DFT results

- L12 AlCo₃, +1.5% (001) biaxial strain: DFT-LDA net spin moment 0.87 μB per atom
- hexagonal plutonium monoantimonide (PuSb) [P6₃/mmc]: r2SCAN meta-GGA net spin moment 2.50 μB per atom [lab value: PuSb (Fm-3m): saturation moment per atom = 0.34 μB (single crystal, 5 K, SQUID magnetization)]
- trigonal calcium manganese iodide Ca₂MnI₆ [P-31m], under 2 GPa: DFT-LDA net spin moment 0.56 μB per atom
- orthorhombic intermetallic Fe₅Hg [Cmmm]: LDA (VWN) net spin moment 2.00 μB per atom
- tetragonal diiron boride (Fe₂B) [I4/mcm], under 1.5 GPa: DFT (PBEsol) net spin moment 1.08 μB per atom [lab value: Fe2B (CuAl2 type, I4/mcm) at ambient pressure: saturation moment per atom = 1.27 μB]
- monoclinic magnesium chromium oxide Mg₂Cr₂O₇ [C2/m], moments aligned in the same direction: BLYP+U net spin moment 0.18 μB per atom
- tetragonal EuCuSBr [P4/nmm]: MS1 net spin moment 1.73 μB per atom
- monoclinic FeNb₂TeS₅ [Cm]: HISS net spin moment 0.18 μB per atom
- beta-oxygen [R-3m], under 1.5 GPa: TPSSh net spin moment 1.00 μB per atom
- orthorhombic intermetallic Fe₄Co₄PtNi [Amm2], under 10 GPa: r2SCAN meta-GGA net spin moment 1.90 μB per atom
- monoclinic molybdenum vanadium selenide Mo₂VSe₆ [C2/m]: r2SCAN+rVV10 net spin moment 0.09 μB per atom
- tetragonal Pr₂Zr₂O₅S₂ [I4/mmm], +1.5% (001) biaxial strain: HSE06 hybrid DFT net spin moment 0.36 μB per atom